Computed values

Task: estimate the PET-MAD-S 1.6 (machine-learned potential) result for Ca3Hf3Si2C2 [P-4m2].
Answer: average volume per atom 19.3 Å^3/atom

Task: estimate the DFT-LDA result for Sc3CoC4 [Immm].
Answer: average volume per atom 10.5 Å^3/atom
When it is measured, the volume is 11.11 Å³/atom (293 K, diffraction).

Q: What does r2SCAN meta-GGA give for CuZn2GaSe4 [R3m] (-1% (0001) biaxial strain)?
A: The average volume per atom is 22.4 Å^3/atom.

Task: estimate the PET-OMat-S (machine-learned potential) result for Y3Sc4AlN8 [Pm].
Answer: average volume per atom 12.5 Å^3/atom

Task: estimate the PBE+D3(BJ) result for TaW2SnSe8 [Pmm2].
Answer: average volume per atom 21.8 Å^3/atom

Task: estimate the DFT (PBEsol) result for InTl2GaSe4 [P2/m] (+1.5% (001) biaxial strain).
Answer: average volume per atom 25.4 Å^3/atom

Q: What does PET-OMat-S (machine-learned potential) give for SnSi2 [I-4m2]?
A: The average volume per atom is 25.1 Å^3/atom.

Q: What does BLYP give for rhombohedral Ba2BiTaO6?
A: The average volume per atom is 16.9 Å^3/atom.